Simulation summary

[r²SCAN] Sr3(CN2)2Te [P-3m1]: volume = 21.2 Å³/atom
[r²SCAN+U] Cr₃V₅O₁₆ [No. 1]: formation energy = -2.36 eV/atom
[r²SCAN] CoO(OH) [No. 29]: density = 5.59 g/cm³, energy above competing phases = 19 meV/atom, cohesive energy = 4.41 eV/atom [measured: CoO(OH) (R-3m): density = 4.6 g/cm³]
[PBE] LaMgAg [No. 189]: formation energy = -0.28 eV/atom
[r²SCAN+rVV10] KH₂F₃ [No. 152]: density = 1.89 g/cm³, energy above competing phases = 48 meV/atom, cohesive energy = 3.56 eV/atom [measured: KH2F3 (phase not stated): density = 2.06 g/cm³]
[r²SCAN+U] maricite NaMnPO₄: calculated band gap = 3.94 eV [measured: band gap = 5.18 eV (powder, UV-vis absorption)]
[r²SCAN] Ag₂BiSbS₄ [No. 166]: magnetic moment = 0.00 μB/atom
[G0W0 with spin-orbit coupling] AgNO₂ [No. 44]: calculated band gap = 3.55 eV
[HSE06] Mn3CrO6 [Ia-3]: magnetic moment = 0.00 μB/atom
[r²SCAN] Ti₆AgAu [No. 123], no spin: volume = 16.6 Å³/atom
[HSE06] KCdCrO₃ [No. 156]: calculated least direct gap = 3.22 eV
[r²SCAN] MgBe3O4 [P63mc]: magnetic moment = 0.00 μB/atom